First-principles data

Task: estimate the r2SCAN meta-GGA result for SrLaGa [Cmcm].
Answer: atomic volume 37.0 Å³/atom

Q: What does r2SCAN+rVV10 give for Y₂OCl₂ [C2/m]?
A: The atomic volume is 23.2 Å³/atom.

Task: estimate the revTPSS result for α-Mg₃Sb₂.
Answer: atomic volume 26.0 Å³/atom
Measurements on Mg3Sb2 (P-3m1) find a volume of 26.18 Å³/atom (diffraction).

Task: estimate the r2SCAN meta-GGA result for UNiSi [Pnma].
Answer: atomic volume 16.9 Å³/atom